Calculated properties

[DFT-r2SCAN] tetragonal VMo₅Al₂ (space group P4̄m2): ε″ (interband, 3 eV) = 24, ε″ (interband, 5 eV) = 12
[r2SCAN+U+rVV10] monoclinic TlPbMnCl₅ (space group C2/c): cell volume per atom = 30.9 Å³ per atom
[DFT-r2SCAN] rhombohedral LiTl(CO₃)₂ (space group R3̄): thallium 6s occupation number per atom = 0.8, normalized first moment of the occupied Tl 6s projected density of states about the VBM = -5.95 eV, thallium 6p occupation number per atom = 0.8, normalized first moment of the occupied Tl 6p projected density of states about the VBM = -4.96 eV, carbon 2p occupation number per atom = 1.4, normalized first moment of the occupied C 2p projected density of states about the VBM = -5.98 eV
[DFT-r2SCAN] hexagonal La₃IrSn₃Ge₂ (space group P6̄2m): lanthanum 5d occupation number per atom = 2.2, occupied La 5d band center relative to the Fermi level = -2.67 eV, lanthanum 4f occupation number per atom = 0.2, occupied La 4f band center relative to the Fermi level = -1.83 eV, iridium 5d occupation number per atom = 8.1, occupied Ir 5d band center relative to the Fermi level = -2.96 eV
[DFT-r2SCAN] tetragonal Sc₅AsP₄ (space group I4/m): bare Drude plasma energy = 2.69 eV, lowest plasmon energy = 0.64 eV, extent of the optically clear region above the plasmon energy = 0.00 eV, solar absorptivity of the opaque material = 58 %, luminous transmittance T_lum for a 10 nm thin film = 32 %, hyperbolic window width = 0.00 eV
[DFT-r2SCAN] TiTaGeC (space group P-6m2): Ti 3d partial density of states at the Fermi level per eV per Ti atom = 0.87, Ta 5d partial density of states at the Fermi level per eV per Ta atom = 0.82, Ge 4s partial density of states at the Fermi level per eV per Ge atom = 0.033, Ge 4p partial density of states at the Fermi level per eV per Ge atom = 0.30, C 2p partial density of states at the Fermi level per eV per C atom = 0.075
[DFT-r2SCAN] rhombohedral CaGeSi (space group R3̄m): cell volume per atom = 23.1 Å³ per atom
[r2SCAN shifted to the HSE06 gap] rhombohedral Zn₄MnSe₅ (space group R3m): calculated absorption onset energy minus bandgap = 0.08 eV, threshold energy for direct absorption of 10 per micrometer = 3.48 eV, α_dir(589 nm) = 0.00 per μm, ideal PCE at 0.5 μm absorber thickness (direct transitions only) = 10.9 %
[DFT-HSE06] NaNiIrF6 (space group P-31c): calculated VBM–CBM gap = 4.46 eV
[r2SCAN+U] triclinic Hg₂Co₃O₈ (space group P1̄): electron effective mass at 2° from the a axis = 1.9 mₑ, effective electron mass at 20° to the [011̄] direction = 3.5 mₑ, effective electron mass at 16° to the [011] direction = 6.6 mₑ
[DFT-r2SCAN] θ-CuAl₂ (space group I4/mcm) (remark: metallic, and in good metals electrons carry most of the heat): electronic thermal conductivity LσT at room temperature (Wiedemann–Franz) = 130 W/(m·K), bulk modulus divided by modulus of rigidity = 2.62, longitudinal wave speed c_L = 6.19 km/s, transverse sound velocity = 3.11 km/s, mean sound velocity v_m = 3.49 km/s, T_D = 427 K, κ_ph,min = 1.2 W/(m·K); vs experiment: Debye temperature 402 K (single crystal, from elastic constants, pulse-echo-overlap elastic constants at 4.2 K)
[r2SCAN+rVV10] monoclinic IrO(Se₂O₅)(SeO₃) (space group Cc): cell volume per atom = 13.7 Å³ per atom